Simulation summary

Mn₂Ta₂O₇ (manganese tantalum oxide) in Fd-3m, +1.6% (001) biaxial strain; HSE (remark: not the ground state); largest local magnetic moment (spin contribution): 4.644 Bohr magnetons
LaZnSbSe in P4/nmm; SevenNet-l3i5 (machine-learned potential) (remark: doubtful: it relaxed to a cell whose proportions differ from the given one's by over 8%); modulus of rigidity (Hill average): 10.61 GPa; Young's modulus E in the Hill approximation: 29.85 GPa; elastic stiffness coefficient c11: 66.41 GPa; elastic stiffness coefficient c12: 54.60 GPa; elastic stiffness coefficient c13: 45.08 GPa; elastic stiffness coefficient c33: 60.73 GPa
ZrCl (zirconium monochloride) in F-43m; PBE+D3(BJ); ρ: 4.494 g/cm3; mean distance to the closest neighbouring atom: 2.477 angstrom; length of lattice vector a: 5.721 angstrom; shortest interatomic distance involving Zr: 2.477 angstrom
cubic vanadium monoxide, +3% (110) biaxial strain; GGA-PBEsol; V/N: 9.3 Å³/atom [experimental value: unstrained VO (Fm-3m): volume 8.74 Å³/atom (diffraction)]
Fe2Pt2PdNi3 in Pmm2, -4.5% uniaxial strain along [001]; GGA-PBEsol; net magnetic moment μ: 1.13 μB per atom
BaSrSn₂S₆ (barium strontium tin sulfide) in Imm2; r²SCAN (remark: doubtful: the gap is so narrow that the bands may be inverted); direction-averaged hole mass m_h (harmonic mean): 0.896 m_e
ScInSi₂O₇ in C2; LDA (remark: doubtful: it includes the strain energy of another functional's geometry); formation enthalpy: -3.08 eV/atom
Ge₃N₂O₃ in Cmc2₁; r²SCAN; calculated E_g: 1.95 eV
Y2GaAlO6 in P-6m2; GGA-PBEsol; ρ: 5.136 g/cm3; mean distance to the closest neighbouring atom: 1.959 angstrom; length of lattice vector a: 3.478 angstrom; c: 11.44 angstrom; average distance from the Y site to its 6 nearest neighbors: 2.249 angstrom
In₂SbBi in P2₁/m, +2.4% biaxial strain parallel to (001), zero out-of-plane strain; PET-OMAD-S (machine-learned potential); E_strain: 7.229 meV per atom; mean in-plane normal stress in the tension-positive convention: 1.598 GPa
MgHg₂S₂Se in P3m1; GGA-PBEsol; bulk modulus B: 55 GPa
InGaSb₂ (indium gallium antimonide) in P3m1; GGA-PBEsol; length of lattice vector a: 4.444 angstrom; c: 7.337 angstrom; ρ: 5.665 g/cm3; mean distance to the closest neighbouring atom: 2.694 angstrom; distance from indium to the closest atom in its first coordination shell: 2.768 angstrom; longest In–neighbour distance in the first coordination sphere: 2.813 angstrom